DFT results

PBEsol gives Ba2O6PbZr [#87] a compression modulus of 139 GPa.
PBE gives AgLi2NbS4 [#111] a compression modulus of 14 GPa.
SevenNet-0 (machine-learned potential) predicts that AgAuCu2In8 [#89] has a compression modulus of 52 GPa.
GFN1-xTB (tight binding) predicts that Al5As3InP3 [#1] has a compression modulus of 60 GPa.
PBE gives AlK2NaP2 [#72] a compression modulus of 25 GPa.
PET-OMat-S+D3(BJ) (machine-learned potential) predicts that F6KMn2Rb [#225] (remark: not the ground state) has a compression modulus of 62 GPa.
PET-MAD-S 1.6 (machine-learned potential) predicts that In2STe [#31] has a compression modulus of 26 GPa.
PET-OMAD-S+D3(BJ) (machine-learned potential) predicts that Al3As3Ga2InP3 [#8] has a compression modulus of 75 GPa.
PBEsol predicts that InN8Sc5Y2 [#65] has a compression modulus of 195 GPa.
PBEsol gives Ca6GeN2Si [#225] a compression modulus of 61 GPa.
SevenNet-0 (machine-learned potential) predicts that Ag2Al5Cu3 [#12] has a compression modulus of 96 GPa.
PBEsol predicts that Al2CS [#160] has a compression modulus of 98 GPa.
PET-OMat-S (machine-learned potential) gives Cd2HgZn5S8 [Pm] a compression modulus of 61 GPa.
GFN1-xTB (tight binding) predicts that C14GeSi [#44] has a compression modulus of 380 GPa.
PBEsol predicts that HfNTi [#65] has a compression modulus of 211 GPa.
PET-MAD-S 1.6+D3(BJ) (machine-learned potential) predicts that BiSbSTe2 [R3m] has a compression modulus of 33 GPa.
PBEsol predicts that AlO6Pb2Ta [#225] has a compression modulus of 188 GPa.
MACE-MPA-0 (machine-learned potential) gives Cd2O6TiZr [#146] a compression modulus of 102 GPa.
PBE+D3(BJ) predicts that Al2GaSe5TeTl3 [#8] has a compression modulus of 26 GPa.
r2SCAN predicts that AsGa2P [#31] has a compression modulus of 80 GPa.
PET-OMat-S (machine-learned potential) predicts that Li4Ti3Zr [#107] has a compression modulus of 30 GPa.
GFN1-xTB (tight binding) gives InP a compression modulus of 68 GPa. In experiments on it, the bulk modulus is 71 GPa (from measured elastic constants).
PBE+D3(BJ) predicts that NbSSe3W [#156] has a compression modulus of 56 GPa.
PBEsol predicts that Mg3ZnSeS3 [Pm-3m] has a compression modulus of 79 GPa.